Simulation summary

crystal; symmetry; system; observed; theory; remark; result
Ge5Si; No. 164; -; -; PW91; -; volume 23.5 Å³ per atom
HfTiSn2S8; No. 12; +3% shear strain between [100] and [010]; -; DFT-PBE; -; "energy relative to the unstrained cell 1.747 meV/atom; shear stress 0.802 GPa"
MgZnHf2O6; R3; -1.6% biaxial strain in the (0001) plane; -; DFT-r2SCAN; -; calculated band gap 5.26 eV
ZrVMnOs; No. 216; -; -; DFT-PBE; -; mean Fermi velocity 3.722 10⁵ m/s
Ba2SrCaTi4O12; No. 139; +2% biaxial strain in the (110) plane; -; DFT (LDA); doubtful; energy relative to the unstrained cell 10.37 meV/atom
CdAl2; P-3m1; -; -; DFT-PBEsol; -; "elastic constant C13 57.22 GPa; elastic constant C33 87.44 GPa; elastic constant C44 11.80 GPa; Poisson's ratio (Hill average) 0.401; longitudinal speed of sound in a polycrystal 4.273 km/s; transverse speed of sound in a polycrystal 1.740 km/s"
Sc3Al2N5; No. 12; +1.5% uniaxial strain along [100]; -; DFT-r2SCAN; -; calculated band gap 1.02 eV
CdIn2S4; No. 5; -; CdIn2S4 (Fd-3m): volume 22.48 Å³/atom (diffraction); PET-OMat-S (machine-learned potential); -; volume 27.1 Å³ per atom
NaLaVO4; No. 107; +3.6% shear strain between [001] and [100]; -; DFT-PBE; -; "density of states within about 0.2 eV of the Fermi level 0.505 states/eV per atom; spin polarisation near the Fermi level 86.87 %; largest spin moment on one atom 0.703 μB; energy relative to the unstrained cell 2.910 meV/atom; shear stress 2.046 GPa"
HgMg3S2Se2; No. 156; -; -; DFT-PBEsol; -; electron effective mass 0.15 electron masses
MoPb2; P6222; -; -; DFT (LDA); -; "lattice constant a 5.403 Å; lattice constant c 7.482 Å; density 13.44 g/cm³; mean distance to the nearest neighbour 2.929 Å"
Ni6HgSn; No. 166; -; -; SevenNet-l3i5 (machine-learned potential); -; "elastic constant C11 226.1 GPa; elastic constant C12 126.6 GPa; elastic constant C13 94.57 GPa; elastic constant C33 235.8 GPa; elastic constant C44 20.33 GPa"
CdI2-type SnSe2; -; -; band gap 1.0 eV (1T layered hexagonal (trigonal), optical absorption); B3LYP; -; calculated band gap 1.38 eV
Cu3TaTe4; No. 215; -; -; HSEsol; -; calculated band gap 1.72 eV
Hf4S7Se; P3m1; -; -; PBE+D3(BJ); -; hole mass (harmonic mean over directions) 0.306 m_e
Li2SnN2; No. 164; +3.38% shear strain between [0001] and [1-100]; -; r²SCAN+rVV10; -; "energy relative to the unstrained cell 3.461 meV/atom; shear stress 3.287 GPa"